1. InAg2Ti in P2/m, #10: BEEF-vdW volume 19.3 Å³/atom
2. MgSO4 in I-4, #82: B1WC volume 17.6 Å³/atom [measured: MgSO4 (Pnma): volume 11.39 Å³/atom (300 K, diffraction)]
3. ZnNi2Pd in P4/mmm, #123: r2SCAN+rVV10 volume 12.1 Å³/atom
4. Nb2AlSb3 in P-4m2: r2SCAN meta-GGA volume 20.5 Å³/atom
5. CaHN in Ama2, #40: PBEsol+D3(BJ) volume 10.3 Å³/atom
6. Ba2N in P4/nmm, #129: PBEsol+D3(BJ) volume 40.0 Å³/atom [measured: Ba2N (R-3m): volume 35.03 Å³/atom (293 K, diffraction)]
7. 4H-SiC in P63mc, +1% biaxial strain in the (10-10) plane: GGA-PBEsol volume 10.6 Å³/atom [measured: unstrained SiC (27-layer polytype, R3m): volume 10.34 Å³/atom (diffraction)]
8. Al4Ag in R-3m, #166, uniaxial [11-20] strain of +2%: DFT-LDA volume 16.0 Å³/atom
9. Bi2OS2 in Ibam, #72: DFT-LDA volume 21.0 Å³/atom
10. YHBrI in P63mc, at 3 GPa: r2SCAN+rVV10 volume 22.3 Å³/atom
11. CdAl4As4S in R3m: r2SCAN meta-GGA volume 23.3 Å³/atom
12. ordered Ti2CGe0.5Sn0.5 in P-6m2, #187: BEEF-vdW volume 14.3 Å³/atom